Calculated properties

formula  symmetry  theory  remark  result  experimental value
Ba2 In1 Ir1 N1  P4/mmm, no. 123  r²SCAN+rVV10  -  theoretical band gap 0.00 eV  -
silver indium sulfide  R3m, no. 160  DFT (r2SCAN)  -  V/N 21.9 Å³/atom  AgInS2 (R-3m): volume 19.76 Å³/atom (diffraction)
Cs1 Cu1 Se3 U1  Cmcm, no. 63  r²SCAN+rVV10  -  enthalpy of formation -1.35 eV/atom  -
Ga3 La1 Pd1  I4mm, no. 107  DFT (r2SCAN)  -  plasma frequency 4.79 eV; square root of the mean-square Fermi velocity 6.59 ×10⁵ m/s; λ × ρ_0 14.6 ×10⁻¹⁶ Ω m²; plasma frequency along the direction where it is lowest 4.22 eV; max. plasma freq. 5.05 eV; ρλ product along the best axis 13.3 ×10⁻¹⁶ Ω m²  -
RhIrPt2  P4/nmm  DFT (r2SCAN)  -  reflectance at 450 nm 75 %; reflectance at 550 nm 78 %; reflectance at 633 nm 79 %; reflectance at 650 nm 79 %  -
Cs3 F7 Mn1  P4/mbm, no. 127  r²SCAN+U shifted to the HSE06 gap  -  refractive index at 589 nm (E ⊥ c) 1.58; real part of the refractive index for E ∥ c at 589 nm 1.59  -
Ca1 La3 Rh8  R3m, no. 160  DFT (r2SCAN)  -  real part of the dielectric function at 633 nm -11; imaginary permittivity ε″ at 633 nm 22  -
Cu3 Ge1 La2  Fmmm, no. 69  DFT (r2SCAN)  -  Cu–Ge nearest-neighbor distance 2.46 Å; La–Cu nearest-neighbor distance 3.14 Å  -
ordered PtGa0.25Al0.75  R3, no. 146  DFT (r2SCAN)  -  Al 3p orbital occupancy per atom 2.2; aluminum 3p band centre (filled states only, Fermi level at zero) -4.65 eV  -
As3 Ca2 Rh4 Zn1  P-4m2, no. 115  DFT (r2SCAN)  -  Rh–As nearest-neighbor distance 2.37 Å; Rh–Zn nearest-neighbor distance 2.47 Å; Ca–Rh nearest-neighbor distance 3.16 Å  -
post-aragonite barium carbonate  -  DFT (r2SCAN)  -  mean Bader effective charge Q_B of Ba 1.67 e; mean Bader effective charge Q_B of C 2.31 e; mean Bader effective charge Q_B of O -1.33 e  -
Ge1 Pt3 Sr3  C2/m, no. 12  DFT (r2SCAN)  -  maximum ρλ over the transport axes 50.2 ×10⁻¹⁶ Ω m²  -
Ag1 O3 Ti1  P-1, no. 2  DFT (r2SCAN)  -  B/G ratio 2.56; longitudinal acoustic velocity 5.62 km s⁻¹; shear sound velocity 2.85 km s⁻¹; average sound velocity 3.19 km s⁻¹; characteristic Debye temperature Θ 410 K; κ_ph,min 1.2 W/(m K)  -
Cs2AgICl4  Imma  r²SCAN+rVV10  -  zz component of the Ag electric-field-gradient tensor in its principal axis system -18.2 ×10²¹ V/m²; electric field gradient asymmetry η at the silver nucleus 0.22; zz component of the I electric-field-gradient tensor in its principal axis system 192 ×10²¹ V/m²; electric field gradient asymmetry η at the iodine nucleus 0.01; magnitude of e²qQ/h at the I site 3200 MHz; I NQR frequency ν_NQR (highest line) 960 MHz  -
Ir1 Nb5 Ta6  Immm, no. 71  DFT (r2SCAN)  -  mean Bader effective charge Q_B of Ta 0.22 e; mean Bader effective charge Q_B of Nb 0.14 e; mean Bader effective charge Q_B of Ir -2.03 e  -
Cs2 O7 Pb1 Ta2  Imm2, no. 44  DFT (r2SCAN)  -  V/N 16.5 Å³/atom  -
Bi1 Cu2 O6 P1  Pnma, no. 62  r²SCAN+U  -  magnitude of the spin contribution to the copper magnetic moment in the presence of SOC 0.70 μB  -
HfPtZn2  Cmcm  DFT (r2SCAN)  -  reflectance at 450 nm 49 %; reflectance at 550 nm 55 %; reflectance at 633 nm 61 %; reflectance at 650 nm 61 %  -
Ni1 Sc4 Si8  Pmm2, no. 25  DFT (r2SCAN)  -  plasma frequency 4.17 eV; square root of the mean-square Fermi velocity 6.48 ×10⁵ m/s; λ × ρ_0 19.5 ×10⁻¹⁶ Ω m²; plasma frequency along the direction where it is lowest 1.99 eV; max. plasma freq. 5.22 eV; ρλ product along the best axis 12.5 ×10⁻¹⁶ Ω m²  -
Ga1 Hf1 Pd2  Pmmn, no. 59  DFT (r2SCAN)  -  Pd 4d orbital occupancy per atom 9.2; palladium 4d band centre (filled states only, Fermi level at zero) -3.85 eV; Hf 5d orbital occupancy per atom 2.9; hafnium 5d band centre (filled states only, Fermi level at zero) -3.10 eV; Ga 4s orbital occupancy per atom 1.1; gallium 4s band centre (filled states only, Fermi level at zero) -7.15 eV  -
LiNi2Sn  Fm-3m  DFT (r2SCAN)  metallic, and in good metals electrons carry most of the heat  electronic thermal conductivity from the Wiedemann–Franz law at 300 K 79 W/(m K); B/G ratio 4.08; longitudinal acoustic velocity 4.62 km s⁻¹; shear sound velocity 1.98 km s⁻¹; average sound velocity 2.24 km s⁻¹; characteristic Debye temperature Θ 283 K; κ_ph,min 0.86 W/(m K)  -
Cs3Tb3PuS8  R-3m  r²SCAN+rVV10  -  enthalpy of formation -2.10 eV/atom  -
Ga5 Zn1  P4/mmm, no. 123  DFT (r2SCAN)  -  mean Bader effective charge Q_B of Zn 0.06 e; mean Bader effective charge Q_B of Ga -0.01 e  -
ordered KSe0.5S2.5  P1, no. 1  hybrid DFT (HSE06)  -  theoretical band gap 2.15 eV  -
CsBaCrH6  P3m1  r²SCAN shifted to the HSE06 gap  -  optical absorption edge at 1 μm⁻¹ (direct transitions only) 4.36 eV; theoretical blueshift of the absorption onset from the bandgap 0.15 eV; optical absorption edge at 10 μm⁻¹ (direct transitions only) 4.98 eV; direct contribution to the absorption coefficient at 589 nm 0.00 per μm; photovoltaic efficiency limit of a 0.5 μm film from direct optical transitions 0.0 %  -
Rh5 Zr3  Cmcm, no. 63  DFT (r2SCAN)  -  elastic shear modulus 42.8 GPa; Young's modulus (Y) 120 GPa; Poisson ratio 0.40; density 9.95 g/cm³; B 196 GPa; universal elastic anisotropy (A_U) 1.5  -
Ga3 Os1  P42/mnm, no. 136  DFT (r2SCAN)  -  Os–Ga nearest-neighbor distance 2.43 Å  -
Pb1 Se4 Tl2 U1  P2/m, no. 10  r²SCAN+rVV10  -  mean Bader atomic volume of thallium 31.4 Å³; mean Bader atomic volume of lead 25.5 Å³; mean Bader atomic volume of uranium 21.4 Å³; mean Bader atomic volume of selenium 32.8 Å³  -
Dy1 Ge2 Rh1  Immm, no. 71  DFT (r2SCAN)  -  single-crystal elastic constant C44 60.2 GPa; single-crystal elastic constant C55 35.6 GPa; single-crystal elastic constant C66 56.8 GPa  -
ErVB4  Pbam  DFT (r2SCAN)  -  interband ε_2 at 0.5 eV 38; interband ε_2 at 0.75 eV 29; interband ε_2 at 1 eV 28; interband ε_2 at 1.25 eV 24; interband ε_2 at 1.5 eV 20; interband ε_2 at 2 eV 17  -
C34H28O16  P-1  r²SCAN+rVV10  -  electron effective mass 2.60 m_e  -
Mn2 Nb1 Ti1  Fm-3m, no. 225  DFT (r2SCAN)  -  single-crystal elastic constant C11 357 GPa; single-crystal elastic constant C12 99.9 GPa; single-crystal elastic constant C44 54.4 GPa  -